ordered MgSe0.5S0.5 (#115), -2% uniaxial strain along [100]
functional: DFT-LDA
remark: doubtful
hole mass (harmonic mean over directions): 0.581 m_e

Cd7Cu (Fmmm)
functional: HSE06 hybrid DFT
remark: doubtful: it relaxed to a cell whose proportions differ from the given one's by over 8%
density of states within about 0.2 eV of the Fermi level: 0.299 states/eV per atom

Hg2PbSe5Zn2 (#160)
functional: PET-OMat-S (machine-learned potential)
formation energy: -0.40 eV per atom

BaCoZn3 (#221)
functional: SevenNet-l3i5 (machine-learned potential)
bulk modulus: 58 GPa

S2Se4Sn2Zr (#8), at 1 GPa
functional: HSE06+D3
longest distance from S to its first shell of neighbours: 2.646 Å
change in volume: -4.511 %

USb2 (P4/nmm)
functional: HSE06 hybrid DFT
formation energy: -0.76 eV per atom
observed: formation enthalpy = -176 kJ/mol (298 K)

GaPt2Sn (#43)
functional: HSE06 hybrid DFT
theoretical band gap: 0.00 eV

CrN5Ti3V (#160)
functional: PET-OMat-S (machine-learned potential)
shear modulus (Hill average): 142.0 GPa
Young's modulus (Hill average): 359.0 GPa
elastic constant C11: 447.0 GPa
elastic constant C12: 159.6 GPa
elastic constant C13: 172.9 GPa
elastic constant C33: 377.7 GPa

MgHfN2 (P3m1), -0.5% biaxial strain in the (11-20) plane
functional: GLLB-SC
theoretical smallest direct gap: 5.142 eV

Mg2GeS4 (P-3m1)
functional: r2SCAN meta-GGA
elastic Debye temperature: 385.2 K

Fe7Pb (#139)
functional: HISS
density of states within about 0.2 eV of the Fermi level: 0.330 states/eV per atom
spin polarisation near the Fermi level: -30.58 %
largest spin moment on one atom: 3.211 μB

chalcopyrite AgAlSe2 (I-42d), -1.6% uniaxial strain along [110]
functional: HSE06 hybrid DFT
theoretical band gap: 2.36 eV
observed: unstrained AgAlSe2 (I-42d): band gap = 2.55 eV

CuMoO4 (#65)
functional: PBEsol+SOC
net magnetic moment: 0.05 μB per atom

CsInMo2O8 (#164), -2.4% uniaxial strain along [11-20]
functional: HSE06 hybrid DFT
mean transverse strain: 1.013 %

Hg2Ge2PAs3 (Pc)
functional: SevenNet-l3i5 (machine-learned potential)
volume: 25.8 Å³ per atom

SeSn3Te2 (#164), +1% uniaxial strain along [0001]
functional: r2SCAN meta-GGA
lowest optical phonon at the zone centre (negative if imaginary): -65.36 cm⁻¹

Co3Ge3SiV (#146)
functional: PET-OMat-S (machine-learned potential)
formation energy: -0.21 eV per atom

MgPbSe2 (#59)
functional: DFT-LDA
remark: doubtful
onset of strong absorption (10 per μm): 1.448 eV
extinction coefficient at 589 nm: 1.800

BrCl5Cs2Ni (#107)
functional: MS0
remark: doubtful: it includes the strain energy of another functional's geometry
formation energy: -1.33 eV per atom

BeCN2 (#122), +0.75% biaxial strain in the (001) plane
functional: HSE06 hybrid DFT
theoretical smallest direct gap: 5.951 eV
hole mass (harmonic mean over directions): 1.728 m_e
energy relative to the unstrained cell: 0.271 meV/atom
mean in-plane stress, positive in tension: 0.885 GPa

ordered Cd0.8Mg0.2S0.2Te0.8 (#160)
functional: GW (G0W0@r²SCAN)
theoretical smallest direct gap: 1.339 eV

AgPt4Zn3 (#139), on the lattice of Pt4CuZn3
functional: r2SCAN meta-GGA
density of states within about 0.2 eV of the Fermi level: 0.238 states/eV per atom

AuZn5 (#189)
functional: r2SCAN meta-GGA
density of states within about 0.2 eV of the Fermi level: 0.156 states/eV per atom
energy relative to the Cmmm structure: -46.76 meV/atom

MgO5V2 (#63), +2.25% shear strain between [001] and [100]
functional: PET-OMat-S (machine-learned potential)
energy relative to the unstrained cell: 1.743 meV/atom
shear stress: 1.837 GPa